Relaxed structures from a DFT study of Hf on Sr's site in SrBi2Ta2O9 (Cmc21)

They can include metastable forms and reference structures, such as a clean host or a free molecule. Learned potentials proposed many of the starting structures, and made any amorphous part.

A periodic cell (Bi16HfO72Sr7Ta16, charge +2), relaxed in r2SCAN with forces of up to 0.11 eV/Å left:
112
Lattice="0 0 -11.1166 0 11.1055 -5.5583 12.5713 -2.7764 0" pbc="T T T"
O 10.387 8.562 -15.672
O 1.651 8.45 -15.413
O 6.314 8.407 -15.1
O 8.644 4.555 -14.14
O 0.001 6.702 -14.085
O 3.929 7.34 -14.132
Ta 10.483 4.191 -14.036
Ta 2.095 6.968 -14.034
Sr 0.003 9.692 -13.938
Bi 5.018 3.978 -13.533
Bi 7.525 6.768 -13.536
Bi 5.054 9.556 -13.55
O 10.45 2.596 -12.811
O 2.125 5.37 -12.809
O 10.511 8.211 -12.831
O 10.853 5.455 -12.603
O 1.719 8.232 -12.601
O 1.435 2.403 -12.38
O 6.317 2.71 -12.313
O 6.252 5.478 -12.31
O 6.31 8.256 -12.327
O 8.713 0.909 -11.369
O 3.856 3.675 -11.364
O 0.001 4.458 -11.373
O 8.615 6.592 -11.354
O 3.961 9.369 -11.352
O 0 9.931 -11.282
Ta 10.517 1.402 -11.242
Ta 2.055 4.176 -11.24
Ta 10.453 6.929 -11.223
Sr 0.001 6.981 -11.181
Ta 2.119 9.707 -11.223
Hf 12.565 -1.274 -10.908
Bi 7.535 -1.226 -10.781
Bi 5.048 1.556 -10.783
Bi 7.516 4.347 -10.762
Bi 5.049 7.141 -10.762
O 2.204 0.218 -10.099
O 10.42 8.458 -10.032
O 11.099 0.001 -9.88
O 1.47 2.771 -9.883
O 10.458 2.795 -9.935
O 2.116 5.569 -9.934
O 10.823 5.607 -9.836
O 1.75 8.383 -9.838
O 6.288 0.097 -9.55
O 6.289 2.889 -9.551
O 6.268 5.661 -9.551
O 6.314 8.43 -9.543
O 0.002 1.036 -8.82
O 8.646 -0.952 -8.565
O 3.929 1.83 -8.565
O 0.003 6.735 -8.558
Ta 10.447 -1.377 -8.453
Ta 2.127 1.4 -8.454
O 8.638 4.543 -8.489
O 3.935 7.327 -8.497
Sr 0.002 4.236 -8.376
Ta 10.474 4.195 -8.403
Ta 2.098 6.973 -8.401
Sr 0.002 9.702 -8.436
Bi 7.524 1.249 -7.982
Bi 5.028 4.022 -7.969
Bi 7.521 6.786 -7.991
Bi 5.053 9.567 -7.99
O 10.32 8.079 -7.351
O 2.061 -0.116 -7.267
O 10.502 2.686 -7.177
O 2.08 5.462 -7.177
O 10.925 -0.09 -7.074
O 1.647 2.687 -7.075
O 10.948 5.505 -7.009
O 1.626 8.278 -7.008
O 6.281 -0.079 -6.77
O 6.271 2.683 -6.768
O 6.271 5.475 -6.763
O 6.305 8.257 -6.77
O 8.645 0.984 -5.784
O 3.924 3.746 -5.789
O 0.005 10.556 -5.777
O 0.003 4.367 -5.72
O 8.606 6.583 -5.71
Ta 10.41 6.983 -5.694
O 3.971 9.368 -5.724
Ta 2.164 9.761 -5.692
Sr 0.002 1.364 -5.593
Ta 10.483 1.359 -5.65
Ta 2.088 4.135 -5.647
Sr 0.002 6.88 -5.628
Bi 7.546 -1.184 -5.208
Bi 5.02 1.572 -5.195
Bi 7.52 4.326 -5.189
Bi 5.051 7.102 -5.195
O 2.149 0.127 -4.471
O 10.469 2.875 -4.433
O 2.11 5.651 -4.431
O 10.926 5.677 -4.296
O 10.869 0.081 -4.214
O 1.707 2.857 -4.21
O 6.278 0.095 -3.982
O 6.281 2.867 -3.99
O 6.256 5.631 -3.988
O -0.001 1.058 -3.073
Ta 10.502 -1.428 -2.863
O 8.69 -0.917 -2.908
Ta 2.067 1.348 -2.858
O 3.886 1.844 -2.906
Sr 0.001 4.165 -2.862
Bi 7.561 1.213 -2.428
O 2.249 -0.253 -1.793
O 11.133 -0.372 -1.262
O 6.282 -0.07 -1.215

A periodic cell (Bi16HfO72Sr7Ta16, charge +2), relaxed in r2SCAN with forces of up to 0.13 eV/Å left:
112
Lattice="0 0 -11.1166 0 11.1055 -5.5583 12.5713 -2.7764 0" pbc="T T T"
O 10.446 8.575 -15.699
O 1.643 8.456 -15.4
O 6.301 8.402 -15.087
O 12.559 3.916 -14.087
O 8.622 4.532 -14.137
O 3.913 7.331 -14.127
Ta 10.46 4.166 -14.018
Ta 2.08 6.946 -14.013
Sr 12.551 6.885 -13.92
Bi 4.997 3.964 -13.515
Bi 7.503 6.766 -13.525
Bi 5.037 9.556 -13.538
O 10.433 2.572 -12.815
O 2.122 5.346 -12.818
O 10.476 8.186 -12.839
O 10.83 5.433 -12.592
O 1.703 8.207 -12.587
O 1.426 2.378 -12.371
O 6.309 2.703 -12.304
O 6.232 5.472 -12.301
O 6.292 8.247 -12.319
O 8.713 0.889 -11.373
O 12.562 1.691 -11.393
O 3.838 3.66 -11.359
O 8.593 6.583 -11.341
O 12.556 7.144 -11.29
O 3.946 9.356 -11.348
Ta 10.523 1.367 -11.231
Ta 2.031 4.151 -11.229
Sr 12.552 4.195 -11.164
Ta 10.431 6.92 -11.214
Ta 2.105 9.699 -11.216
Hf 0.004 1.405 -10.864
Bi 7.53 -1.239 -10.774
Bi 5.037 1.534 -10.786
Bi 7.495 4.334 -10.758
Bi 5.03 7.132 -10.753
O 2.039 0.283 -10.18
O 10.406 8.451 -10.035
O 11.105 -0.007 -9.866
O 1.446 2.782 -9.859
O 10.455 2.777 -9.937
O 2.098 5.568 -9.944
O 10.803 5.595 -9.829
O 1.737 8.38 -9.828
O 6.282 0.089 -9.551
O 6.275 2.87 -9.547
O 6.245 5.644 -9.539
O 6.3 8.419 -9.531
O 12.553 -1.757 -8.774
O 8.634 -0.979 -8.587
O 3.915 1.766 -8.593
O 12.561 3.954 -8.546
O 8.616 4.517 -8.489
O 3.921 7.314 -8.497
Ta 10.436 -1.389 -8.446
Ta 2.11 1.387 -8.445
Sr 12.556 1.45 -8.358
Ta 10.45 4.175 -8.4
Sr 12.554 6.906 -8.428
Ta 2.087 6.953 -8.402
Bi 7.501 1.247 -7.982
Bi 5.024 4.019 -7.964
Bi 7.493 6.784 -7.978
Bi 5.042 9.571 -7.986
O 10.289 8.054 -7.361
O 2.066 -0.157 -7.302
O 10.482 2.663 -7.18
O 2.076 5.434 -7.188
O 10.899 -0.11 -7.065
O 1.647 2.66 -7.068
O 10.914 5.48 -7.002
O 1.627 8.256 -6.995
O 6.273 -0.092 -6.766
O 6.255 2.668 -6.768
O 6.244 5.464 -6.758
O 6.278 8.251 -6.762
O 8.626 0.974 -5.765
O 3.912 3.733 -5.781
O 12.542 7.691 -5.811
O 12.564 1.576 -5.724
O 8.583 6.594 -5.689
Ta 10.397 6.963 -5.691
O 3.95 9.416 -5.683
Ta 2.132 9.743 -5.695
Sr 12.557 -1.422 -5.584
Ta 10.464 1.347 -5.638
Ta 2.077 4.13 -5.635
Sr 12.554 4.097 -5.614
Bi 7.533 -1.19 -5.197
Bi 5.005 1.565 -5.182
Bi 7.503 4.324 -5.172
Bi 5.029 7.102 -5.172
O 2.137 0.131 -4.492
O 10.458 2.869 -4.436
O 2.098 5.653 -4.441
O 10.897 5.667 -4.286
O 10.858 0.071 -4.209
O 1.696 2.85 -4.201
O 6.265 0.084 -3.971
O 6.264 2.863 -3.986
O 6.233 5.63 -3.981
O 12.556 -1.737 -3.077
O 8.682 -0.918 -2.901
Sr 12.557 1.373 -2.851
O 3.873 1.822 -2.898
Ta 10.495 -1.442 -2.843
Ta 2.049 1.334 -2.848
Bi 7.566 1.199 -2.415
O 2.219 -0.283 -1.817
O 11.134 -0.402 -1.252
O 6.276 -0.079 -1.214

A periodic cell (Bi16HfO72Sr7Ta16, charge +2), relaxed in r2SCAN with forces of up to 0.13 eV/Å left:
112
Lattice="0 0 -11.1166 0 11.1055 -5.5583 12.5713 -2.7764 0" pbc="T T T"
O 10.294 8.48 -15.574
O 1.644 8.474 -15.39
O 6.319 8.408 -15.078
O 8.633 4.537 -14.122
O 0.004 6.704 -14.071
O 3.923 7.352 -14.12
Ta 10.472 4.184 -14.018
Ta 2.088 6.968 -14.014
Sr 12.55 6.91 -13.922
Bi 5.007 3.965 -13.514
Bi 7.516 6.767 -13.52
Bi 5.043 9.557 -13.529
O 10.458 2.596 -12.784
O 2.134 5.368 -12.808
O 10.513 8.235 -12.777
O 10.842 5.459 -12.591
O 1.715 8.223 -12.579
O 1.457 2.407 -12.36
O 6.319 2.71 -12.297
O 6.243 5.478 -12.296
O 6.305 8.253 -12.312
O 8.725 0.9 -11.361
O 0.013 4.464 -11.358
O 3.863 3.682 -11.347
O 8.606 6.601 -11.332
O 3.955 9.369 -11.345
O 0.003 9.926 -11.267
Ta 10.529 1.385 -11.225
Ta 2.062 4.187 -11.222
Sr 12.565 4.204 -11.162
Ta 10.443 6.928 -11.203
Ta 2.112 9.707 -11.21
Hf 0.072 1.487 -10.891
Bi 7.541 -1.223 -10.76
Bi 5.047 1.545 -10.777
Bi 7.503 4.341 -10.751
Bi 5.046 7.139 -10.748
O 2.079 0.303 -10.171
O 10.428 8.434 -9.986
O 11.115 -0.041 -9.889
O 10.47 2.763 -9.902
O 2.132 5.599 -9.936
O 1.485 2.809 -9.845
O 10.817 5.589 -9.828
O 1.753 8.398 -9.813
O 6.29 0.101 -9.542
O 6.28 2.884 -9.541
O 6.256 5.654 -9.534
O 6.309 8.437 -9.53
O 12.559 -1.742 -8.795
O 8.648 -0.916 -8.551
O 3.927 1.778 -8.566
O 8.631 4.532 -8.469
O 0.008 6.738 -8.538
O 3.934 7.337 -8.472
Ta 10.445 -1.378 -8.439
Ta 2.12 1.398 -8.436
Sr 12.562 1.46 -8.359
Ta 10.468 4.192 -8.386
Sr 12.557 6.926 -8.421
Ta 2.1 6.972 -8.389
Bi 7.524 1.249 -7.976
Bi 5.02 4.019 -7.959
Bi 7.52 6.775 -7.959
Bi 5.063 9.571 -7.986
O 2.065 -0.142 -7.29
O 10.275 8.094 -7.31
O 2.088 5.449 -7.179
O 10.92 -0.078 -7.061
O 1.649 2.67 -7.059
O 10.504 2.693 -7.147
O 10.941 5.503 -7.003
O 1.629 8.277 -6.98
O 6.282 -0.078 -6.755
O 6.262 2.679 -6.758
O 6.247 5.466 -6.751
O 6.299 8.26 -6.75
O 8.638 0.99 -5.759
O 3.918 3.738 -5.778
O 12.507 7.768 -5.763
O 0.01 4.365 -5.707
O 8.585 6.544 -5.728
Ta 10.393 6.977 -5.67
O 3.956 9.426 -5.666
Ta 2.149 9.761 -5.684
Sr 12.557 -1.415 -5.577
Ta 10.477 1.353 -5.633
Ta 2.083 4.142 -5.631
Sr 12.56 4.102 -5.609
Bi 7.547 -1.182 -5.193
Bi 5.019 1.569 -5.189
Bi 7.511 4.322 -5.181
Bi 5.047 7.107 -5.169
O 2.157 0.146 -4.481
O 10.474 2.859 -4.403
O 2.117 5.666 -4.432
O 10.912 5.65 -4.287
O 10.872 0.069 -4.206
O 1.711 2.864 -4.19
O 6.276 0.091 -3.965
O 6.272 2.862 -3.976
O 6.249 5.635 -3.98
O -0.001 1.056 -3.057
O 8.692 -0.904 -2.904
Ta 2.064 1.346 -2.853
O 3.888 1.828 -2.873
Ta 10.504 -1.426 -2.835
Sr 12.569 1.387 -2.845
Bi 7.569 1.215 -2.416
O 2.207 -0.265 -1.797
O 11.155 -0.369 -1.259
O 6.291 -0.07 -1.205

A periodic cell (Bi36HfO162Sr17Ta36, charge +2), relaxed in r2SCAN:
252
Lattice="12.5713 8.3291 0 12.5713 -8.3291 0 0 0 -16.6749" pbc="T T T"
Hf 12.567 -6.846 -16.462
Bi 7.536 -1.217 -16.302
Bi 17.607 -1.218 -16.302
Bi 5.039 1.538 -16.342
Bi 20.103 1.538 -16.343
Bi 7.522 4.319 -16.307
Bi 17.622 4.319 -16.308
O 2.194 0.219 -15.658
O 22.962 0.227 -15.665
O 10.452 -2.784 -15.51
O 14.689 -2.787 -15.509
O 10.476 2.862 -15.527
O 14.668 2.862 -15.527
O 11.104 -5.563 -15.433
O 14.037 -5.567 -15.436
O 10.847 0.031 -15.396
O 14.297 0.03 -15.396
O 10.935 5.692 -15.421
O 14.209 5.691 -15.422
O 6.313 -2.699 -15.099
O 18.831 -2.699 -15.099
O 6.272 0.077 -15.095
O 18.871 0.077 -15.095
O 6.29 2.864 -15.12
O 18.854 2.864 -15.12
O 12.572 -7.303 -14.372
O 8.648 4.578 -14.152
O 16.496 4.577 -14.152
O 12.572 -1.623 -14.109
O 8.622 -1.039 -14.101
O 16.522 -1.04 -14.101
O 3.928 1.819 -14.124
O 21.215 1.814 -14.125
O 12.572 3.943 -14.106
Ta 10.466 -1.375 -13.992
Ta 14.677 -1.375 -13.992
Ta 2.127 1.396 -14.008
Sr 12.572 1.395 -13.989
Ta 23.016 1.396 -14.007
Ta 10.484 4.191 -14.022
Ta 14.66 4.191 -14.022
Sr 12.572 -4.104 -13.935
Sr 12.572 6.921 -13.948
Bi 7.529 -4.318 -13.528
Bi 17.613 -4.317 -13.528
Bi 5.04 -1.559 -13.533
Bi 20.104 -1.559 -13.533
Bi 7.536 1.216 -13.52
Bi 17.607 1.216 -13.52
O 2.069 -0.093 -12.803
O 23.073 -0.095 -12.805
O 14.681 2.714 -12.751
O 14.211 -5.634 -12.65
O 10.479 -2.872 -12.743
O 14.664 -2.871 -12.743
O 10.463 2.714 -12.75
O 10.932 -5.635 -12.65
O 10.866 -0.065 -12.618
O 14.278 -0.066 -12.618
O 10.876 5.496 -12.617
O 14.268 5.497 -12.617
O 6.295 -2.865 -12.322
O 18.848 -2.865 -12.322
O 6.272 -0.088 -12.32
O 18.872 -0.088 -12.32
O 6.307 2.692 -12.333
O 18.836 2.692 -12.333
O 8.645 -4.576 -11.359
O 16.498 -4.575 -11.359
O 12.571 -3.927 -11.291
O 3.943 -1.749 -11.345
O 21.201 -1.75 -11.345
O 8.626 1.014 -11.338
O 16.517 1.014 -11.339
O 12.572 1.622 -11.316
O 12.572 7.184 -11.299
Ta 10.479 -4.176 -11.218
Ta 14.664 -4.176 -11.218
Sr 12.572 -1.39 -11.184
Ta 10.47 1.385 -11.225
Ta 14.673 1.385 -11.225
Sr 12.572 4.151 -11.198
Ta 10.474 6.919 -11.219
Ta 14.67 6.92 -11.219
Sr 12.572 -6.957 -11.149
Bi 7.54 -1.209 -10.734
Bi 17.604 -1.209 -10.735
Bi 5.037 1.562 -10.744
Bi 20.107 1.562 -10.744
Bi 7.537 4.338 -10.734
Bi 17.605 4.338 -10.734
O 10.446 -2.703 -9.96
O 14.696 -2.703 -9.961
O 2.117 0.105 -9.999
O 23.026 0.105 -9.999
O 10.461 2.858 -9.956
O 14.683 2.858 -9.957
O 10.877 -5.5 -9.833
O 14.267 -5.5 -9.832
O 10.865 0.057 -9.835
O 14.279 0.057 -9.835
O 10.86 5.615 -9.833
O 14.284 5.615 -9.832
O 6.302 -2.683 -9.542
O 18.842 -2.683 -9.541
O 6.276 0.097 -9.537
O 18.868 0.097 -9.536
O 6.301 2.873 -9.543
O 18.842 2.873 -9.544
O 12.572 -7.189 -8.523
O 12.572 -1.629 -8.523
O 8.622 -1.007 -8.534
O 16.522 -1.007 -8.534
O 3.952 1.769 -8.548
O 21.192 1.77 -8.549
O 12.572 3.924 -8.528
O 8.626 4.545 -8.538
O 16.518 4.544 -8.539
Sr 12.572 -4.16 -8.406
Ta 10.469 -1.376 -8.433
Ta 14.674 -1.376 -8.433
Ta 2.108 1.392 -8.446
Sr 12.572 1.391 -8.413
Ta 23.035 1.393 -8.447
Ta 10.472 4.171 -8.433
Ta 14.671 4.171 -8.432
Sr 12.572 6.944 -8.413
Bi 7.544 -4.341 -7.959
Bi 17.598 -4.341 -7.959
Bi 5.028 -1.568 -7.958
Bi 20.115 -1.568 -7.959
Bi 7.537 1.208 -7.952
Bi 17.606 1.207 -7.952
O 10.463 -2.87 -7.178
O 14.68 -2.872 -7.179
O 2.121 -0.118 -7.22
O 23.022 -0.116 -7.218
O 10.462 2.691 -7.164
O 14.682 2.689 -7.165
O 10.861 -5.633 -7.035
O 14.283 -5.634 -7.034
O 10.869 -0.059 -7.041
O 14.275 -0.06 -7.04
O 10.881 5.488 -7.046
O 14.263 5.487 -7.045
O 6.295 -2.88 -6.76
O 18.848 -2.88 -6.76
O 6.261 -0.091 -6.752
O 18.881 -0.091 -6.751
O 6.288 2.675 -6.753
O 18.855 2.675 -6.753
O 8.623 -4.56 -5.754
O 16.52 -4.56 -5.754
O 3.95 -1.795 -5.77
O 21.193 -1.796 -5.77
Ta 10.472 -4.193 -5.654
Ta 14.671 -4.192 -5.654
O 12.572 -3.95 -5.734
O 8.625 1.001 -5.744
O 16.519 1.001 -5.743
O 12.572 1.621 -5.709
Ta 10.465 6.931 -5.669
Ta 14.677 6.932 -5.668
O 12.572 7.186 -5.722
Sr 12.571 -6.951 -5.647
Sr 12.572 -1.41 -5.644
Ta 10.47 1.38 -5.648
Ta 14.673 1.38 -5.648
Sr 12.572 4.155 -5.629
Bi 7.533 -1.21 -5.181
Bi 17.61 -1.21 -5.181
Bi 5.021 1.574 -5.182
Bi 20.122 1.574 -5.183
Bi 7.544 4.343 -5.182
Bi 17.599 4.344 -5.181
O 2.165 0.129 -4.459
O 22.978 0.128 -4.459
O 10.464 -2.683 -4.422
O 14.68 -2.681 -4.423
O 10.451 2.862 -4.376
O 14.692 2.864 -4.377
O 10.869 0.042 -4.252
O 14.275 0.043 -4.251
O 10.861 5.622 -4.259
O 14.283 5.623 -4.258
O 10.867 -5.463 -4.202
O 14.277 -5.461 -4.201
O 6.295 -2.686 -3.986
O 18.849 -2.686 -3.986
O 6.264 0.091 -3.97
O 18.879 0.091 -3.97
O 6.288 2.868 -3.974
O 18.855 2.868 -3.975
O 12.572 -7.269 -3.091
O 8.621 -1.03 -2.97
O 16.523 -1.032 -2.97
O 12.572 3.926 -2.967
Sr 12.571 -4.172 -2.869
O 12.572 -1.655 -2.922
Ta 10.466 -1.392 -2.899
Ta 14.677 -1.393 -2.899
Ta 2.065 1.346 -2.873
Ta 23.078 1.345 -2.874
Sr 12.572 1.387 -2.853
O 3.882 1.855 -2.903
O 21.261 1.853 -2.904
Ta 10.484 4.192 -2.866
Ta 14.659 4.192 -2.865
O 8.641 4.569 -2.935
O 16.503 4.568 -2.935
Sr 12.571 6.934 -2.871
Bi 7.56 -4.346 -2.422
Bi 17.583 -4.346 -2.421
Bi 5.051 -1.564 -2.415
Bi 20.091 -1.563 -2.417
Bi 7.542 1.219 -2.405
Bi 17.601 1.219 -2.405
O 2.253 -0.243 -1.786
O 22.893 -0.243 -1.785
O 10.44 -3.002 -1.692
O 14.703 -3.003 -1.692
O 10.478 2.686 -1.614
O 14.665 2.685 -1.616
O 10.842 -0.106 -1.473
O 14.302 -0.107 -1.472
O 10.954 5.511 -1.448
O 14.188 5.51 -1.448
O 11.141 -5.939 -1.259
O 14 -5.939 -1.26
O 6.317 -2.86 -1.189
O 18.828 -2.86 -1.188
O 6.276 -0.08 -1.201
O 18.867 -0.079 -1.201
O 6.294 2.689 -1.214
O 18.849 2.689 -1.215
O 12.571 -3.878 -0.253
O 8.714 -4.679 -0.245
O 16.428 -4.68 -0.245
O 3.968 -1.745 -0.156
O 21.176 -1.74 -0.15
O 8.61 1.023 -0.203
O 16.534 1.023 -0.204
O 12.572 1.576 -0.181
O 12.575 7.786 -0.225
Ta 10.518 -4.187 -0.13
Ta 14.624 -4.188 -0.131
Ta 2.162 -1.354 -0.139
Sr 12.572 -1.361 -0.076
Ta 22.981 -1.355 -0.139
Ta 10.457 1.368 -0.11
Ta 14.686 1.368 -0.11
Sr 12.571 4.101 -0.079

A periodic cell (Bi36HfO162Sr17Ta36, charge +2), relaxed in r2SCAN:
252
Lattice="12.5713 8.3291 0 12.5713 -8.3291 0 0 0 -16.6749" pbc="T T T"
Hf 12.584 -6.897 -16.44
Bi 5.037 1.534 -16.352
Bi 7.529 -1.22 -16.31
Bi 17.609 -1.218 -16.306
Bi 20.103 1.536 -16.347
Bi 7.517 4.318 -16.317
Bi 17.622 4.317 -16.316
O 2.106 0.274 -15.715
O 22.998 0.25 -15.69
O 10.449 -2.785 -15.512
O 14.695 -2.776 -15.518
O 10.477 2.863 -15.531
O 14.662 2.869 -15.535
O 11.117 -5.561 -15.435
O 14.03 -5.548 -15.426
O 10.83 0.035 -15.397
O 14.309 0.04 -15.393
O 10.927 5.693 -15.419
O 14.21 5.701 -15.416
O 6.317 -2.706 -15.101
O 18.818 -2.71 -15.099
O 6.264 0.067 -15.096
O 18.874 0.066 -15.091
O 6.291 2.858 -15.127
O 18.845 2.861 -15.128
O 12.569 -7.307 -14.351
O 8.641 4.571 -14.154
O 16.494 4.575 -14.157
O 12.57 -1.613 -14.117
O 8.615 -1.054 -14.097
O 16.524 -1.051 -14.094
O 3.933 1.795 -14.144
O 21.205 1.811 -14.137
O 12.569 3.942 -14.106
Ta 10.461 -1.374 -13.994
Ta 14.677 -1.373 -13.993
Ta 2.127 1.399 -14.007
Sr 12.569 1.392 -13.991
Ta 23.01 1.399 -14.008
Ta 10.479 4.188 -14.021
Ta 14.657 4.188 -14.02
Sr 12.568 -4.094 -13.931
Sr 12.567 6.908 -13.938
Bi 7.522 -4.319 -13.534
Bi 17.618 -4.317 -13.534
Bi 5.041 -1.561 -13.539
Bi 20.095 -1.562 -13.537
Bi 7.531 1.214 -13.528
Bi 17.604 1.212 -13.523
O 2.085 -0.111 -12.83
O 23.054 -0.105 -12.82
O 10.461 2.71 -12.754
O 14.679 2.709 -12.758
O 10.484 -2.87 -12.741
O 14.656 -2.874 -12.745
O 10.923 -5.636 -12.646
O 14.218 -5.641 -12.646
O 10.858 -0.067 -12.618
O 14.279 -0.068 -12.615
O 10.868 5.49 -12.612
O 14.269 5.489 -12.611
O 6.297 -2.866 -12.324
O 18.837 -2.867 -12.324
O 6.266 -0.086 -12.322
O 18.871 -0.086 -12.319
O 6.305 2.687 -12.339
O 18.832 2.688 -12.337
O 8.64 -4.574 -11.356
O 16.497 -4.577 -11.357
O 12.57 -3.929 -11.286
O 3.944 -1.748 -11.341
O 21.192 -1.749 -11.34
O 8.621 1.019 -11.339
O 16.516 1.019 -11.339
O 12.57 1.619 -11.321
O 12.568 7.186 -11.305
Ta 10.475 -4.174 -11.215
Ta 14.662 -4.172 -11.214
Sr 12.569 -1.387 -11.183
Ta 10.466 1.384 -11.223
Ta 14.67 1.385 -11.223
Sr 12.568 4.146 -11.195
Ta 10.465 6.919 -11.22
Ta 14.67 6.919 -11.222
Sr 12.568 -6.954 -11.147
Bi 7.535 -1.207 -10.741
Bi 17.6 -1.206 -10.738
Bi 5.034 1.565 -10.745
Bi 20.102 1.565 -10.745
Bi 7.535 4.341 -10.738
Bi 17.6 4.341 -10.739
O 10.438 -2.696 -9.966
O 14.703 -2.693 -9.97
O 2.118 0.12 -10.019
O 23.018 0.116 -10.014
O 10.46 2.863 -9.963
O 14.679 2.866 -9.966
O 10.87 -5.493 -9.827
O 14.268 -5.491 -9.826
O 10.859 0.062 -9.834
O 14.281 0.064 -9.832
O 10.855 5.624 -9.83
O 14.282 5.627 -9.829
O 6.298 -2.682 -9.547
O 18.836 -2.682 -9.546
O 6.271 0.097 -9.541
O 18.865 0.098 -9.539
O 6.297 2.877 -9.546
O 18.839 2.878 -9.546
O 12.569 -7.189 -8.521
O 12.57 -1.628 -8.531
O 8.618 -1.005 -8.53
O 16.52 -1.006 -8.53
Ta 2.105 1.39 -8.451
Ta 23.031 1.39 -8.451
O 3.95 1.767 -8.548
O 21.187 1.769 -8.547
O 12.569 3.927 -8.537
O 8.623 4.545 -8.54
O 16.513 4.547 -8.54
Sr 12.568 -4.162 -8.405
Ta 10.464 -1.379 -8.433
Ta 14.673 -1.379 -8.432
Sr 12.568 1.391 -8.414
Ta 10.47 4.173 -8.432
Ta 14.667 4.173 -8.432
Sr 12.569 6.941 -8.408
Bi 7.542 -4.34 -7.965
Bi 17.595 -4.34 -7.964
Bi 5.021 -1.573 -7.961
Bi 20.115 -1.572 -7.961
Bi 7.53 1.203 -7.961
Bi 17.606 1.204 -7.958
O 10.462 -2.876 -7.187
O 14.678 -2.88 -7.191
O 2.12 -0.132 -7.239
O 23.017 -0.129 -7.236
O 10.461 2.687 -7.171
O 14.678 2.684 -7.175
O 10.853 -5.64 -7.033
O 14.286 -5.643 -7.031
O 10.869 -0.062 -7.04
O 14.271 -0.064 -7.038
O 10.881 5.483 -7.044
O 14.256 5.481 -7.042
O 6.29 -2.885 -6.767
O 18.846 -2.886 -6.767
O 6.254 -0.09 -6.756
O 18.884 -0.09 -6.756
O 6.279 2.671 -6.758
O 18.858 2.671 -6.758
O 8.621 -4.56 -5.754
O 16.517 -4.563 -5.753
O 3.946 -1.799 -5.78
O 21.19 -1.799 -5.78
Ta 10.471 -4.197 -5.653
Ta 14.666 -4.196 -5.654
O 12.57 -3.955 -5.747
Ta 2.105 -1.393 -5.67
Ta 23.032 -1.392 -5.669
O 8.622 1.001 -5.743
O 16.516 1.003 -5.744
O 12.57 1.623 -5.71
O 12.569 7.189 -5.722
Sr 12.568 -6.948 -5.643
Sr 12.568 -1.413 -5.64
Ta 10.467 1.377 -5.649
Ta 14.67 1.378 -5.65
Sr 12.568 4.157 -5.624
Bi 7.533 -1.203 -5.189
Bi 17.606 -1.203 -5.186
Bi 5.013 1.577 -5.192
Bi 20.124 1.577 -5.19
Bi 7.535 4.345 -5.189
Bi 17.601 4.343 -5.188
O 2.177 0.144 -4.481
O 22.964 0.142 -4.479
O 10.468 -2.676 -4.434
O 14.673 -2.673 -4.437
O 10.446 2.87 -4.385
O 14.693 2.873 -4.388
O 10.868 0.046 -4.251
O 10.848 5.631 -4.257
O 14.29 5.635 -4.255
O 10.866 -5.457 -4.203
O 14.274 -5.455 -4.2
O 14.272 0.049 -4.25
O 6.286 -2.676 -3.996
O 18.849 -2.678 -3.995
O 6.254 0.087 -3.974
O 18.881 0.091 -3.974
O 6.276 2.868 -3.982
O 18.862 2.871 -3.982
O 12.569 -7.278 -3.106
O 8.617 -1.032 -2.984
O 16.522 -1.031 -2.985
O 12.57 3.939 -2.974
Sr 12.569 -4.174 -2.865
O 12.57 -1.652 -2.921
Ta 10.46 -1.397 -2.901
Ta 14.678 -1.396 -2.901
Ta 2.058 1.343 -2.869
Ta 23.081 1.343 -2.866
Sr 12.569 1.391 -2.851
O 3.874 1.866 -2.892
O 21.265 1.872 -2.894
Ta 10.476 4.192 -2.871
Ta 14.662 4.191 -2.874
O 8.632 4.562 -2.93
O 16.505 4.564 -2.934
Sr 12.568 6.924 -2.865
Bi 7.571 -4.353 -2.42
Bi 17.569 -4.35 -2.421
Bi 5.062 -1.559 -2.431
Bi 20.081 -1.562 -2.421
Bi 7.539 1.226 -2.419
Bi 17.6 1.225 -2.415
O 2.249 -0.255 -1.808
O 22.88 -0.253 -1.806
O 10.429 -3.009 -1.705
O 14.712 -3.01 -1.708
O 10.487 2.684 -1.623
O 14.654 2.683 -1.625
O 10.832 -0.109 -1.475
O 14.31 -0.11 -1.474
O 10.941 5.504 -1.445
O 14.201 5.505 -1.443
O 11.148 -5.943 -1.266
O 13.996 -5.946 -1.261
O 6.319 -2.845 -1.184
O 18.815 -2.848 -1.184
O 6.278 -0.073 -1.211
O 18.861 -0.074 -1.208
O 6.293 2.694 -1.223
O 18.847 2.694 -1.221
O 8.715 -4.69 -0.257
O 16.426 -4.69 -0.257
O 12.571 -3.858 -0.272
O 12.559 7.746 -0.253
O 8.604 1.043 -0.217
O 16.535 1.042 -0.212
O 12.57 1.568 -0.179
Ta 10.525 -4.194 -0.13
Ta 14.617 -4.189 -0.129
O 3.968 -1.711 -0.113
O 21.165 -1.725 -0.129
Ta 2.158 -1.357 -0.142
Sr 12.57 -1.35 -0.074
Ta 22.978 -1.357 -0.139
Ta 10.452 1.369 -0.115
Ta 14.686 1.37 -0.114
Sr 12.569 4.098 -0.077
